Computed values

NbWSi4 (niobium tungsten silicide) in C2/m, +1.5% biaxial strain in the (100) plane; DFT-PBE; density of states N(E) averaged over approximately EF ± 0.2 eV: 0.268 states/eV per atom; strain energy: 7.848 meV/atom; average in-plane stress (σxx + σyy)/2 (tensile > 0): 5.957 GPa
Ba2AlNbO6 (barium aluminum niobium oxide) in P4/mmm; DFT-PBEsol; modulus of rigidity (Hill average): 110.4 GPa; Young's modulus E in the Hill approximation: 271.9 GPa; C11: 323.9 GPa; C12: 105.5 GPa; C13: 106.3 GPa
W2Mo3 in R-3m, at 10 GPa; AM05; computed band gap Eg: 0.00 eV
C2SiW in P3m1, -2% biaxial strain in the (0001) plane; DFT-PBE; perpendicular strain ε⊥ along the (0001) normal: 1.025 %
Ga2In2P3Sb in Cmm2; DFT-PBEsol; a-axis lattice constant: 8.175 Å; b-axis lattice constant: 8.248 Å; lattice parameter c: 5.858 Å; density: 4.908 g/cm³; mean nearest-neighbour (NN) spacing: 2.466 Å
stishovite (SiO2) in P42/mnm; BKS (force field); E − E(I-4m2): -340.2 meV/atom
fluorite-type Al2Cu, +1% biaxial strain in the (111) plane; PET-MAD-S 1.6 (machine-learned potential); strain energy: 2.199 meV/atom; average in-plane stress (σxx + σyy)/2 (tensile > 0): 2.196 GPa
B2 CoAl in Pm-3m, +0.5% biaxial strain in the (001) plane; DFT (LDA); density of states N(E) averaged over approximately EF ± 0.2 eV: 0.407 states/eV per atom; avg. Fermi velocity vF: 3.351 10⁵ m/s; strain energy: 0.570 meV/atom; average in-plane stress (σxx + σyy)/2 (tensile > 0): 1.827 GPa
ordered Sn0.5Si0.5O2 in Pmma; SevenNet-l3i5 (machine-learned potential); V/N: 22.6 Å³/atom
wurtzite SnC in P63mc, +1.5% biaxial strain in the (0001) plane, other dimensions held; optB88-vdW; electron effective mass: 0.04 m_e
KCd4P3 (potassium cadmium phosphide) in R-3m, +1.5% biaxial strain in the (0001) plane; PET-OMAD-S (machine-learned potential); strain energy: 3.586 meV/atom; average in-plane stress (σxx + σyy)/2 (tensile > 0): 1.571 GPa
Hf2NbO6 in P-3m1; MACE-MPA-0 (machine-learned potential); bulk modulus: 272 GPa
Cs2SnPbBr3Cl3 in Pmmm; HSE06@PBE; computed direct band gap: 1.347 eV
TiCoAl2 in I4/mmm; SevenNet-0 (machine-learned potential); C11: 193.3 GPa; C12: 91.99 GPa; C13: 129.0 GPa; C33: 189.4 GPa; C44: 19.74 GPa
AsIn3P2 in P3m1; DFT-PBEsol; V/N: 26.3 Å³/atom
3C-BaO3Ru; DFT (r2SCAN) (remark: doubtful); bulk modulus: 172 GPa
Mn2FeCo intermetallic in P4/mmm; MEAM (force field); bulk modulus: 166 GPa
TbFe6Ge6 in Cmcm; DFT-PBE; a-axis lattice constant: 8.176 Å; b-axis lattice constant: 17.71 Å; lattice parameter c: 5.116 Å; vs measured: a = 8.138, b = 17.698, c = 5.126 Å (single crystal, 250 K, single-crystal X-ray diffraction, on the paper's own axes)
I3PSc2 in P4/mmm; MACE-MPA-0 (machine-learned potential); lowest Γ-point phonon frequency excluding acoustic modes (imaginary reported as negative): -96.22 cm-1
K2WAgBr6 in Fm-3m, at 2 GPa; DFT-PBEsol; a-axis lattice constant: 10.39 Å; density: 5.028 g/cm³; mean nearest-neighbour (NN) spacing: 2.764 Å; shortest K–X distance (X in the first shell): 3.675 Å; maximum distance from K to its first-shell neighbors: 3.675 Å; volume change: -5.053 %
MnFe2Si (manganese iron silicide) in R-3m; DFT-PBE (remark: doubtful); V/N: 10.9 Å³/atom; vs measured: MnFe2Si (Fm-3m): volume 10.92 Å³/atom (diffraction)
AlC2Ta3 MAX phase, +3.6% biaxial strain in the (0001) plane; DFT-PBEsol; V/N: 13.6 Å³/atom; vs measured: unstrained AlC2Ta3 (P63/mmc): volume 13.32 Å³/atom (293 K, diffraction)
Cs2SnAs2 (cesium tin arsenide) in Ibam; DFT (r2SCAN); a-axis lattice constant: 7.817 Å; b-axis lattice constant: 14.86 Å; lattice parameter c: 6.994 Å; density: 4.370 g/cm³; mean nearest-neighbour (NN) spacing: 3.107 Å; vs measured: a = 7.733, b = 14.657, c = 6.953 Å (diffraction, on the paper's own axes)
ordered Sc0.5In0.5N in P3m1, -2% biaxial strain in the (0001) plane; PET-OMAD-S (machine-learned potential); V/N: 14.5 Å³/atom